compound & space group & case & method & remark & result & experimental value \\
\hline
VScPSb & P63mc & at 10 GPa & GGA-PBE & - & length of lattice vector a 3.528 angstrom; c lattice constant 12.78 angstrom; volumetric mass density 5.995 g cm⁻³; average nearest-neighbor distance ⟨dNN⟩ 2.461 angstrom; min. P–1NN distance 2.328 angstrom; maximum first-shell P–neighbour separation r_max 2.491 angstrom & - \\
tetragonal barium dioxide & - & +2% strain along [100], no Poisson relaxation & PET-OMat-S (machine-learned potential) & - & E_strained − E_unstrained 2.560 meV/atom; uniaxial tensile stress (negative in compression) 2.315 GPa & - \\
Cr4FeCdS8 & F-43m & - & GGA-PBEsol & not the ground state & net magnetic moment μ 1.1 μB/atom & - \\
AlBaGe & P-6m2 & - & vdW-DF2 & without LO-TO splitting & highest optical phonon frequency at Γ 301 cm-1 & - \\
ordered Hf0.5Ti0.5N & Pmmn & - & GGA-PBE & - & softest optical mode frequency at q = 0 (negative if unstable) 146.8 cm-1 & - \\
ordered Hf0.75Zr0.25S1.5Se0.5 & Cm & +1.2% (100) biaxial strain & PBE+D3(BJ) & - & maximum first-shell Hf–neighbour separation r_max 2.665 angstrom; strain perpendicular to the (100) plane -0.462 % & - \\
MgK2H4 & I4/mmm & +1.2% (001) biaxial strain & PBE+D3(BJ) & - & atomic volume 16 Å³/atom & unstrained MgK2H4 (I4/mmm): volume = 15.82 Å³/atom (diffraction) \\
Ag3Mo & Fm-3m & - & MACE-MPA-0 (machine-learned potential) & not the ground state; without LO-TO splitting & highest optical phonon frequency at Γ 153 cm-1 & - \\
HT-lithium cobalt dioxide & - & -1.5% biaxial strain parallel to (11-20), zero out-of-plane strain & BLYP & doubtful & hole effective mass (harmonic mean over directions) 3.810 m₀ & - \\
V2ScN2Br & P-6m2 & - & TPSS & doubtful: it includes the strain energy of another functional's geometry & E_f -0.9 eV/atom & - \\
B3As2Sb & P3m1 & -2.4% strain along [0001], no Poisson relaxation & GGA-PBEsol & - & ε(0) 11 & - \\
rock-salt lithium fluoride & - & - & SCAN & - & E_f -3.1 eV/atom & formation enthalpy = -146.3 kcal/mol (rock-salt) \\